Computed values

orthorhombic PaTe (Cmcm, no. 63) / vdW-DF-cx / ΔHf: -0.58 eV atom⁻¹
monoclinic F₆O₂Si₃ (C2/c, no. 15) / hybrid DFT (HSE06) / ΔHf: -2.99 eV atom⁻¹
LiNbO3-type ZnTiO3 (R3c) / HSEsol / ΔHf: -2.59 eV atom⁻¹ [measured: ZnTiO3 (R-3): formation enthalpy = -309.1 kcal/mol, or -2.681 eV/atom (298 K)]
orthorhombic Ag₂AuRhS₄ (Pbam, no. 55) / DFT (r2SCAN) / ΔHf: -0.29 eV atom⁻¹
trigonal CoCsMn₂O₆ (P3̄1m, no. 162) / r²SCAN+U / ΔHf: -1.81 eV atom⁻¹
triclinic AlCu₃GeS₅ (P1, no. 1) / DFT (r2SCAN) / ΔHf: -0.60 eV atom⁻¹
orthorhombic AgNa₂PS₄ (Pmn2₁, no. 31) / revTPSS / ΔHf: -0.62 eV atom⁻¹
rhombohedral Cu₃SeTaTe₃ (R3m, no. 160) / DFT (r2SCAN) / ΔHf: -0.39 eV atom⁻¹
tetragonal Al₁₄GeTa₂Zn₃ (P4/nmm, no. 129) / DFT (r2SCAN) / ΔHf: -0.07 eV atom⁻¹
tetragonal BaLa₃O₁₂Sr₈ (P4/mmm, no. 123) / DFT (r2SCAN) / ΔHf: -2.92 eV atom⁻¹
orthorhombic In₂Pt₃Sb (P2₁2₁2₁, no. 19) / r²SCAN+rVV10 / ΔHf: -0.41 eV atom⁻¹
orthorhombic CsErO₂ (Pbca, no. 61) / r²SCAN+rVV10 / ΔHf: -2.93 eV atom⁻¹
BiTe (R3m) / r²SCAN+rVV10 / ΔHf: -0.18 eV atom⁻¹ [measured: BiTe (P-3m1): formation enthalpy = -34 kJ/mol (298 K, EMF of concentration cells)]
trigonal Be₃Ni₂Si (P3̄m1, no. 164) / DFT (r2SCAN) / ΔHf: -0.34 eV atom⁻¹
tetragonal La₂NiS₂Se₂ (I4/mmm, no. 139) / DFT (r2SCAN) / ΔHf: -1.85 eV atom⁻¹
KTiO(NO3)3 (P21) / r²SCAN+rVV10 / ΔHf: -1.15 eV atom⁻¹
trigonal BBeMgN (P3̄m1, no. 164) / DFT (r2SCAN) / ΔHf: -0.80 eV atom⁻¹
Mg15NiO16 (P4/mmm) / r²SCAN+U / ΔHf: -2.94 eV atom⁻¹
rhombohedral BiSb₂Sn (R3̄m, no. 166) / r²SCAN+rVV10 / ΔHf: 0.02 eV atom⁻¹
ErSi (Pnma) / DFT (r2SCAN) / ΔHf: -0.90 eV atom⁻¹
orthorhombic BBeOsY (Pna2₁, no. 33) / DFT (r2SCAN) / ΔHf: -0.49 eV atom⁻¹
monoclinic Ca₂NbO₆Sc (P2₁/c, no. 14) / DFT (r2SCAN) / ΔHf: -3.42 eV atom⁻¹
monoclinic CFY (C2/m, no. 12) / DFT (r2SCAN) / ΔHf: -2.21 eV atom⁻¹
cubic O₆TbY₃ (Ia3̄, no. 206) / hybrid DFT (HSE06) / ΔHf: -3.71 eV atom⁻¹